Experiment gives KAg3Se2 (C2/m) a volume of 23.98 Å³/atom (diffraction). According to DFT (PBEsol), potassium silver selenide (KAg₃Se₂) [#12] has a V/N of 23.0 Å3/atom.
According to DFT (PBEsol), HgZn2Te3 [P3m1] has a unit-cell parameter a of 4.393 angstrom, a lattice parameter c of 10.80 angstrom, a D_calc of 6.571 g cm⁻³, an average nearest-neighbour interatomic distance of 2.658 angstrom and a shortest nearest-neighbor distance of 2.620 angstrom.
According to DFT (PBE), a (112̄0)-oriented surface of titanium nitride (TiN) [#187] (t_film = 10.1 Å) (remark: doubtful) has a maximum site-projected spin moment of 0.000 μ_B.
According to SevenNet-l3i5+D3(BJ) (machine-learned potential), alpha-cristobalite GeO₂(100) (t_film = 5.0 Å) has a surface energy γ of 0.62 J/m2.
At the EAM (force field) level, the Co-Pd-Ni compound CoPdNi [#156] shows a VRH shear modulus G of 55.81 GPa, an E_Hill of 150.0 GPa, a c11 of 254.6 GPa, a c12 of 122.7 GPa, a c13 of 104.6 GPa and a c33 of 268.8 GPa.
According to DFT-LDA, a (110)-oriented surface of Ir-Pt compound Ir₄Pt [#87] (t_film = 12.9 Å) (remark: doubtful: it includes the strain energy of another functional's geometry) has a surface energy γ of 3.76 J/m2.
According to r2SCAN meta-GGA, indium gallium aluminum nitride (InGaAl₂N₄) [#6] has a theoretical band gap Eg of 1.85 eV.
At the r2SCAN meta-GGA level, palladium arsenide (PdAs₂) [#205] shows a DOS within ~0.4 eV of EF of 0.240 states/eV per atom.
At the DFT (PBEsol) level, Ti substituting for In in InBP2 [R3m] (1 in 7) shows a DOS within ~0.4 eV of EF of 0.247 states/eV per atom.
At the r2SCAN meta-GGA level, MgAu2PbSn2 [R3m] shows a DOS within ~0.2 eV of EF of 0.403 states/eV per atom.
At the DFT (PBE) level, a 2D sheet of Ge₄Te₃Se shows an enthalpy of mixing from the two-dimensional end members GeSe and GeTe of the same structure type of 6.182 meV/atom.
According to DFT (PBEsol), Cd₂ZnS₂Se(100) [#44] (t_film = 8.1 Å) has an IP of 5.92 eV.
At the DFT (PBEsol) level, a (100)-oriented surface of platinum palladium silicide (PtPdSi) [#119] (t_film = 6.0 Å) shows a surface energy γ of 1.47 J/m2.
At the PET-MAD-S 1.6+D3(BJ) (machine-learned potential) level, a 2D sheet of Sn₄SeS₇ (remark: doubtful: the cell and its end members may not have kept one structure) shows an enthalpy of mixing from the two-dimensional end members SnS₂ and SnSe₂ of the same structure type of 2.792 meV/atom.
At the r2SCAN+D3(BJ) level, a 2D sheet of BiSbSe₃ [#160] (1 layer thick) (remark: doubtful) shows an IP of 5.82 eV.
According to WC, sodium copper oxide (NaCuO₂) [#12] has a theoretical lowest direct band-gap energy E_dir of 0.724 eV.